Sr6FeTi3O14 (P4mm)
functional: r2SCAN+U
magnetic moment at the Fe site: 3.48 μB

Co₂Fe₃Y (P6/mmm)
functional: r²SCAN
magnetic moment at the Y site: -0.31 μB
magnetic moment at the Fe site: 2.84 μB
magnetic moment at the Co site: 1.86 μB

PaPbLi₂Br₈ (P-1)
functional: r2SCAN+rVV10
magnetic moment at the Pa site: 0.97 μB

CuSb₂Xe₂F₁₆ (P2₁/c)
functional: r2SCAN+rVV10
magnetic moment at the Cu site: 0.78 μB

Fe2Pd8Au (Immm)
functional: r²SCAN
magnetic moment at the Fe site: 3.56 μB
magnetic moment at the Au site: 0.05 μB

LaFeO4 (I41/amd)
functional: r2SCAN+U
magnetic moment at the Fe site: 2.38 μB
magnetic moment at the O site: 0.05 μB

RuCo₄Mn₅ (P4/mmm)
functional: r²SCAN
magnetic moment at the Ru site: -0.55 μB

Rb₇GdFe₆O₃₄P₈ (P-1)
functional: r2SCAN+U
magnetic moment at the Gd site: 6.85 μB

Rh₂CuO₄ (I4₁/amd)
functional: r²SCAN
magnetic moment at the Cu site: 0.43 μB
magnetic moment at the Rh site: 0.13 μB
magnetic moment at the O site: 0.07 μB
measured: ordered moment 0.56 μB (for Cu, reduced by quantum fluctuations, at 4 K, by neutron diffraction, on a powder)

Ga₂CoSe₄ (P-3m1)
functional: r2SCAN+rVV10
magnetic moment at the Co site: 1.13 μB

C₁₄H₁₄Cl₂CoN₄ (P2₁)
functional: r2SCAN+rVV10
magnetic moment at the Co site: 2.39 μB

SrPuBr6 (R-3)
functional: r2SCAN+U
magnetic moment at the Pu site: 4.05 μB
magnetic moment at the Br site: -0.04 μB